DFT results

SbSe2 [Pa-3, No. 205] was studied in rev-vdW-DF2, where its density of states within about 0.4 eV of the Fermi level equals 0.779 states/eV per atom and its energy relative to the C2/m structure equals 194.6 meV/atom.
Al2InAsSb2 [Cm, No. 8] was studied in HSE06, where its theoretical band gap equals 1.19 eV.
Al2Zr6BC [R-3m, No. 166] was studied in PET-OMat-S (machine-learned potential), where its energy of formation equals -0.47 eV/atom.
Within evGW0@r2SCAN, Ga4AlInN6 [Cmmm] (+0.8% uniaxial strain along [001]) is found to have a theoretical smallest direct gap of 2.544 eV.
NbS2H [R3m, No. 160] was studied in rVV10, where its bulk modulus equals 58 GPa.
ordered CsBa0.5Sr0.5TeF [P4mm, No. 99] (pressure: 3 GPa) was studied in HSE06, where its volume equals 30.2 Å³/atom.
Within BEEF-vdW, Mg6MnO8 [Fm-3m] is found to have a net moment of 0.20 μB/atom.
Within HSE06, BiAlO3 [C2/m, No. 12] is found to have a theoretical smallest direct gap of 4.237 eV.
Within HSE06, ordered Ba0.5Ca0.5Mg2P2 [Cmme, No. 67] is found to have a theoretical band gap of 1.22 eV.
Cd6Sr2RaAs6 [P-31m, No. 162] was studied in MS0, where its volume equals 26.8 Å³/atom.
C3H6N10O3 [P1] was studied in r2SCAN+D3(BJ), where its volume equals 9.2 Å³/atom. In the lab, C3H6N10O3 (P1) shows a volume of 9.53 Å³/atom (296 K, diffraction).
Within HSE06, W2MoSe3Te3 [P3m1, No. 156] is found to have a density of states within about 0.2 eV of the Fermi level of 0.218 states/eV per atom.